First-principles data

crystal; symmetry; case; method; remark; result; measured
PdPtSi; #129; superlattice with a 1 + 1 repeat; WC; -; average volume per atom 15 Å³ per atom; -
Mo2CoCu; #25; -; PET-OMat-S (machine-learned potential); -; highest Γ-point phonon frequency of the simulation cell 262.5 cm-1; -
HfNiGe; #187; -; PBEsol; -; "reflectance R at λ = 589 nm 44.48 %; real part of the complex refractive index at 589 nm 3.047; optical constant k at λ = 589 nm 2.361; real part of the complex refractive index at 193 nm 1.743; optical constant k at λ = 193 nm 2.216"; -
Mg2SnGeO6; C2/m; 1 + 1 superlattice; GW (G0W0 from r²SCAN); -; "strong-absorption onset (α = 10 μm⁻¹) 5.884 eV; reflectance R at λ = 589 nm 8.732 %; real part of the complex refractive index at 589 nm 1.839; optical constant k at λ = 589 nm 0.000; real part of the complex refractive index at 193 nm 2.099; optical constant k at λ = 193 nm 0.239"; -
CsGdSeS; #13; superlattice with a 2 + 2 repeat; r²SCAN; -; magnetic moment 1.8 μ_B/atom; -
Nb3Co; Pm-3n; -; WC; -; mean density of states in a window of roughly ±0.4 eV centred on EF 1.041 states/eV per atom; -
L12 SnNi3; -; -; MS-PBEl; doubtful: it includes the strain energy of another functional's geometry; formation enthalpy -0.2 eV per atom; SnNi3 (P63/mmc): formation enthalpy = -93.8 kJ/mol
ordered AgBr0.5I0.5; -; ultrathin sheet; r²SCAN+D3(BJ); -; theoretical VBM–CBM gap 2.1 eV; -
MgZrCo2Ni2; Imm2; 1 + 1 superlattice; rVV10; -; Debye temperature (elastic) 441.9 K; -
ordered Sc0.5In0.5N; #25; superlattice with a 3 + 3 repeat; PBEsol; -; average volume per atom 15 Å³ per atom; -
lead(II) oxide; #31; -; rev-vdW-DF2; -; mh* (harmonic average over directions) 2.804 m_0; -
ScGaNb2O8; #2; superlattice with a 2 + 2 repeat; HSE06; -; formation enthalpy -2.9 eV per atom; -
Cu5Sn; #155; -; HSE06; -; formation enthalpy 0.0 eV per atom; -
AgGa3AsPSe2; #25; superlattice with a 1 + 1 repeat; SCAN; -; theoretical VBM–CBM gap 0.6 eV; -
MnWP2; P63/mmc; -; PET-OMat-S (machine-learned potential); -; formation enthalpy -0.5 eV per atom; -
Hf2TaNbMn4; #123; superlattice with a 1 + 1 repeat; PET-OMat-S (machine-learned potential); -; average volume per atom 15 Å³ per atom; -
CoCu2Ni2; #107; -; PBEsol; -; average volume per atom 11 Å³ per atom; -
Co4Si; #87; -; v2-sregTM; -; magnetic moment 0.9 μ_B/atom; -
1T-niobium disulfide; -; -; rev-vdW-DF2; -; average volume per atom 19 Å³ per atom; -
TiSnSe4; C2/m; -; HSE06+D3(BJ); -; mean density of states in a window of roughly ±0.4 eV centred on EF 0.193 states/eV per atom; -
Ba2PtCuBiSb; #156; superlattice with a 2 + 2 repeat; r²SCAN; doubtful: differences from other cells or methods may come from unequal k-meshes, smearings or other settings; mean density of states in a window of roughly ±0.4 eV centred on EF 0.460 states/eV per atom; -
CrHfN2; I41/amd; -; PBEsol+DMFT; -; "largest lasting magnetic moment of any d shell in the paramagnetic regime 2.530 μB; largest instantaneous d-shell magnetic moment 2.909 μB"; -
cesium cyanide; #160; -; HSE06+BSE; -; "binding energy of the lowest Q = 0 exciton 2.550 eV; lowest optically allowed excitonic transition energy 4.616 eV; strong-absorption onset (α = 10 μm⁻¹) 4.522 eV; reflectance R at λ = 589 nm 6.948 %; real part of the complex refractive index at 589 nm 1.716"; -
3R-tungsten diselenide; -; -; rVV10; -; average volume per atom 21 Å³ per atom; WSe2 (P63/mmc): volume = 20.15 Å³/atom (diffraction)
ordered Al0.5Ga0.5; #12; superlattice with a 4 + 4 repeat; r²SCAN; -; average volume per atom 18 Å³ per atom; -
HfTiBr3Cl3; #157; superlattice with a 1 + 1 repeat; HSE06+D3(BJ); doubtful; theoretical VBM–CBM gap 1.5 eV; -
AgGaSeS; #115; superlattice with a 2 + 2 repeat; r²SCAN; -; "shear modulus (VRH average) 19.88 GPa; Young's modulus (Voigt–Reuss–Hill average) 53.98 GPa; elastic modulus C11 102.9 GPa; elastic modulus C12 29.52 GPa; elastic modulus C13 53.50 GPa; elastic modulus C33 92.84 GPa"; -
Ti2Ru3Sb2; R3m; -; HSE06; -; theoretical VBM–CBM gap 1.1 eV; -
Na2Cu2BrClI2; #156; superlattice with a 2 + 2 repeat; HSE06; -; theoretical VBM–CBM gap 2.6 eV; -
CaMgPb2P4; P2221; 2 + 2 superlattice; PBEsol; -; theoretical VBM–CBM gap 0.5 eV; -
Ta8MnFeP2; #89; superlattice with a 1 + 1 repeat; MACE-MPA-0 (machine-learned potential); -; formation enthalpy -0.4 eV per atom; -
Sc4Ru2LiCu; #123; superlattice with a 1 + 1 repeat; PBEsol; -; Debye temperature (elastic) 354.3 K; -